Calculated properties

InS (indium(II) sulfide) (space group No. 194), 2D sheet, 2-layer slab
functional: PBEsol
ionization potential: 6.09 eV

Li₂Ga₂Se₃S(010) surface (space group No. 8), 9.8 Å slab
functional: PBE+D3
ionization potential: 5.46 eV

BP (boron monophosphide) (space group No. 187), 2D sheet, 2-layer slab
functional: rev-vdW-DF2
remark: doubtful
ionization potential: 5.36 eV

BeTe (space group F-43m), (110) surface, 17.8 Å film
functional: revPBE
ionization potential: 5.20 eV

GeSi₄C(112̄0) surface (space group No. 156), 3.6 Å slab
functional: r2SCAN
ionization potential: 5.12 eV

BN (space group F-43m), (110) surface, 11.5 Å film
functional: PBEsol
ionization potential: 6.71 eV

GaN (gallium mononitride), slab cut parallel to the (101̄0) plane, about 14 Å thick, with boron in place of the outermost gallium
functional: PBE+D3
ionization potential: 5.89 eV

Hf₂Zr₂Te₃S₂Se₃, 2D sheet
functional: PBE
ionization potential: 5.04 eV

Ba2CaF6 (space group P-3m1), (11-20) surface, 4.2 Å film
functional: PBEsol
ionization potential: 6.86 eV

ScInN2 (space group P4/mmm), (110) surface, 6.9 Å film
functional: r²SCAN+SOC
ionization potential: 3.91 eV

stishovite (silicon(IV) oxide) (space group No. 136), (001) slab, 4.0 Å slab
functional: PW91
ionization potential: 6.94 eV
experimental value: SiO2 (amorphous): ionisation energy = 9.4 eV

SnSiO4 (space group C2221), (110) surface, 10.2 Å film
functional: r2SCAN
ionization potential: 8.74 eV

Li₂AgCl₃(010) surface (space group No. 71), 7.9 Å slab
functional: PBEsol
ionization potential: 5.76 eV

Sb₂SeTe₂ (space group No. 160), 2D sheet, 2-layer slab
functional: r²SCAN+rVV10
remark: doubtful
ionization potential: 4.48 eV

TiSn₂S₆ (space group No. 12), 2D sheet, layer number N = 1
functional: PBE+D3(BJ)
ionization potential: 6.37 eV

Ca₃H₂I₄(100) surface (space group No. 139), 4.5 Å slab
functional: r2SCAN
ionization potential: 6.51 eV

zinc-blende TiC (space group F-43m), (110) surface, 11.7 Å film
functional: HSE06
ionization potential: 3.91 eV

germanium-IV(110) surface, 4.9 Å thick hydrogen-passivated film
functional: revPBE
ionization potential: 4.80 eV

Al₄AsSb₃(112̄0) surface (space group No. 160), 10.7 Å slab
functional: PBE+D3(BJ)
ionization potential: 4.92 eV

MgPbO₂(100) surface (space group No. 129), 8.0 Å slab
functional: HSE06@PBE
ionization potential: 5.67 eV

ZrS2 (space group P21/c), (010) surface, 9.5 Å film
functional: PBE0@PBE
ionization potential: 4.96 eV
experimental value: ZrS2 (P-3m1): ionisation energy = 6.9 eV (single crystal, (001) face, photoemission threshold)

SrMgF₄ (strontium magnesium tetrafluoride) (space group No. 36), (010) slab, 14.7 Å slab
functional: PBE
ionization potential: 7.93 eV

chalcopyrite AgInS2 (space group I-42d), (110) surface, 8.2 Å film
functional: PBE
ionization potential: 5.81 eV

orthorhombic germanium(II) sulfide (space group No. 62), 2D sheet, 3-layer slab
functional: LDA
ionization potential: 4.84 eV
experimental value: GeS (orthorhombic (GeS-type, Pnma)): ionisation energy = 5.7 eV (photoemission)